DFT (PBEsol) predicts that CsRbAg₄I₆ (Amm2, No. 38) (-2.4% uniaxial strain along [010]) has an electron effective mass of 0.25 m_e.
WC gives stannite Cu₂ZnGeTe₄ a computed band gap of 0.0 eV.
DFT (PBE) predicts that InAuO (Cmme, No. 67) (-0.75% biaxial strain in the (001) plane) has an energy relative to the unstrained cell of 0.280 meV/atom and a mean in-plane stress, positive in tension of -0.266 GPa.
DFT (PBEsol) predicts that orthorhombic lithium magnesium nitride (-1.5% biaxial strain in the (100) plane) has a longest distance from Mg to its first shell of neighbours of 2.159 Å and a strain normal to the (100) plane of 0.812 %.
DFT (PBEsol) gives L12 Pt₃Al (on the lattice of Pt3In) a lowest optical phonon at the zone centre (negative if imaginary) of 73.51 cm⁻¹.
LDA+U gives SiVN2F2 (Pm) a magnetic moment of 0.2 μB/atom.
DFT (PBEsol) predicts that Zr₄CN₃ (Pm3̄m, No. 221) (-4.5% biaxial strain in the (001) plane) has a density of states within about 0.2 eV of the Fermi level of 0.266 states/eV per atom and a mean in-plane stress, positive in tension of -37.81 GPa.
DFT (PBE) gives Ta₂W₃ (C2/m, No. 12) a density of states within about 0.2 eV of the Fermi level of 0.511 states/eV per atom.
DFT (r2SCAN) predicts that GaCdInO₄ (R3m, No. 160) has a volume of 13 Å³/atom.
DFT (PBE) predicts that MgZn₂O₃ (Imm2, No. 44) (at 20 GPa) has an electron effective mass of 0.26 m_e.
PET-MAD-S 1.6 (machine-learned potential) predicts that NaAsF₄ (R3̄m, No. 166) has a bulk modulus of 66 GPa.
DFT (LDA) predicts that Sn2GeSi (Pm) has a volume of 27 Å³/atom.
DFT (PBEsol) predicts that YScN₂ (P4/mmm, No. 123) (-1% uniaxial strain along [110]) has a mean transverse strain of 0.202 %.
rigid-ion Morse (force field) gives ordered Mg₀.₂₅Zn₀.₇₅O (R3m, No. 160) (-1.5% biaxial strain in the (10-10) plane) an energy relative to the unstrained cell of 2.849 meV/atom and a mean in-plane stress, positive in tension of -2.560 GPa.
PET-OMAD-S (machine-learned potential) predicts that B1 silicon carbide has an energy relative to the zinc blende structure of 659.7 meV/atom.
SevenNet-0 (machine-learned potential) gives HfWSiGeO₈ (Imm2, No. 44) a lowest optical phonon at the zone centre (negative if imaginary) of 70.36 cm⁻¹.
DFT (PBEsol) predicts that Al₂SiO₅ (Cmcm, No. 63) has a computed smallest direct gap of 5.257 eV. In the lab, Al2SiO5 (Pnma) shows a band gap of 9.1 eV (single crystal, XPS valence edge plus core-level electron energy loss onset).
SevenNet-l3i5 (machine-learned potential) gives Mg₂Pt (P6₂22, No. 180) a formation energy of -0.7 eV/atom. Experiment gives Mg2Pt (I4/mcm) a formation enthalpy of -195.6 kJ/mol (powder, 298 K, solution calorimetry in tin).
PET-MAD-S 1.6 (machine-learned potential) predicts that GeScBiTe₄ (I4̄m2, No. 119) (+1% uniaxial strain along [001]) has a volume of 32 Å³/atom.
LAK gives Ruddlesden-Popper Sr3Mo2O7 (I4/mmm) (+2% biaxial strain in the (001) plane) a density of states within about 0.4 eV of the Fermi level of 0.365 states/eV per atom.
rev-vdW-DF2 predicts that Ga4N (P-43m) has a volume of 17 Å³/atom.
DFT (PBE) predicts that Zr₂TiSiO₈ (Cmmm, No. 65) (-1% uniaxial strain along [100]) (remark: doubtful) has a hole mass (harmonic mean over directions) of 2.020 m_e.
DFT (PBEsol) gives SmCuSn (P6₃mc, No. 186) a formation energy of -0.5 eV/atom.
PET-OMat-S (machine-learned potential) gives LaScAl₂O₆ (P3̄m1, No. 164) a volume of 12 Å³/atom.